Computed values

crystal  symmetry  system  theory  remark  result  measured
trigonal Cl6Na2Th  P-31m, No. 162  -  r²SCAN+D3(BJ)  -  formation energy from the elements -2.36 eV atom⁻¹  -
Ge5SSe3Te  R3m  -0.5% biaxial strain in the (0001) plane  PBEsol  doubtful: it relaxed to a cell whose proportions differ from the given one's by over 8%  elastic strain energy 0.387 meV per atom; average in-plane stress (σ_xx + σ_yy)/2 (tensile > 0) -0.563 GPa  -
Ba3In2As3P  C2  at 2 GPa  PBEsol  without LO-TO splitting  highest phonon wavenumber at q = 0 (without LO–TO splitting) 310 cm-1  -
hexagonal BaSiZn  P-6m2, No. 187  -  PBEsol  -  orientation-averaged ρλ product 55.16 10⁻¹⁶ Ω m²; in-plane ρλ product 47.63 10⁻¹⁶ Ω m²; ρλ along the c-axis 80.63 10⁻¹⁶ Ω m²; Poisson's ratio (Voigt–Reuss–Hill average) 0.228; isotropic aggregate V_P 4.327 km/s; transverse sound velocity v_t of the polycrystalline aggregate 2.569 km/s  -
La2PbSnO6  R-3  -  PET-OMAD-S (machine-learned potential)  -  B_0 93 GPa  -
Ca3Cu2Zn2P4  P-3m1  -  r²SCAN  -  average volume per atom 18.6 Å³ per atom  volume = 18.71 Å³/atom (diffraction)
cubic Br6Cs2MgSr  Fm-3m, No. 225  -  r²SCAN  -  CBM effective mass 0.32 m₀  -
monoclinic Hg3MgS2Te2  Pm, No. 6  -  PBEsol  -  Voigt–Reuss–Hill shear modulus 13.08 GPa; Hill Young's modulus E_H 35.86 GPa; Poisson's ratio (Voigt–Reuss–Hill average) 0.370; isotropic aggregate V_P 3.072 km/s; transverse sound velocity v_t of the polycrystalline aggregate 1.393 km/s; θ_D from the mean sound velocity 152.0 K  -
Ga3PAs2  I-4m2  +2.4% biaxial strain in the (001) plane  vdW-DF-cx  -  average volume per atom 23.2 Å³ per atom  -
monoclinic Cd3Mg2S5  Cm, No. 8  -  PBEsol  -  average volume per atom 23.8 Å³ per atom  -
orthorhombic BaCa3S4  Cmmm, No. 65  -  PBEsol+D3(BJ)  doubtful: it includes the strain energy of another functional's geometry  formation energy from the elements -2.28 eV atom⁻¹  -
triclinic Br2GaI  P-1, No. 2  at 4 GPa  HSE06+D3  -  lowest Γ-point phonon frequency excluding acoustic modes (imaginary reported as negative) 42.50 cm-1  -